formula & space group & system & experiment & functional & remark & result \\
\hline
Ga$_{2}$STe$_{2}$ & Cm & - & - & r²SCAN & - & unit-cell parameter a 7.193 angstrom; length of lattice vector b 12.02 angstrom; length of lattice vector c 4.136 angstrom; calculated density 4.844 g cm⁻³; average nearest-neighbor distance ⟨d$_{NN}$⟩ 2.395 angstrom \\
MgPt2In & P4/mmm & - & - & r²SCAN & - & phonon contribution to the basal-plane electrical resistivity at 300 K 5.166 μΩ-cm; phonon resistivity ρ$_{ph}$ parallel to c at T = 300 K 2.684 μΩ-cm; EPC constant λ 0.178; electronic mean free path at T = 300 K 34.51 nm \\
YNiHgSi$_{2}$ & I$\bar{4}$m2 & - & - & HISS & - & volume per atom 17 Å3/atom \\
Ag$_{2}$ScInS$_{4}$ & I$\bar{4}$ & - & - & AM05 & - & calculated min. direct gap 1.625 eV \\
SrRhZnAl$_{2}$ & I4mm & - & - & HSE & - & density of states within about 0.2 eV of the Fermi energy 0.479 states/eV per atom \\
ZnTe & F-43m & +1.6% uniaxial strain along [111], other dimensions held & unstrained ZnTe (cubic, F-43m): electronic permittivity 7.3 (300 K); unstrained ZnTe (cubic, point group -43m, F-43m): refractive index 3.01 (single crystal, at 616 nm) & GGA-PBEsol & doubtful & mean electronic dielectric constant ε$_{∞}$ 9.194; directionally averaged long-wavelength refractive index 3.032 \\
InTe & Fm-3m & -2.4% biaxial strain in the (111) plane & unstrained InTe (Fm-3m): volume 29.22 Å³/atom (diffraction) & r²SCAN & - & volume per atom 29 Å3/atom \\
AuAg & P$\bar{3}$m1 & - & - & optPBE-vdW & - & density of states within about 0.2 eV of the Fermi energy 0.296 states/eV per atom; average Fermi velocity 12.66 10⁵ m/s \\
BaCaGe$_{4}$O$_{10}$ & P1 & - & - & r²SCAN+D3(BJ) & doubtful & directionally averaged hole effective mass (harmonic mean) 3.237 m0 \\
AuNiSn & P4/nmm & fixed CuNiSn cell & - & HSE & - & density of states within about 0.2 eV of the Fermi energy 0.360 states/eV per atom \\
CuZrSn & P63mc & - & - & GGA-PBEsol & - & bulk modulus B$_{0}$ 119 GPa \\
Ca2ZrMnO6 & Fm-3m & - & - & r²SCAN & not the ground state; doubtful & directionally averaged hole effective mass (harmonic mean) 1.211 m0 \\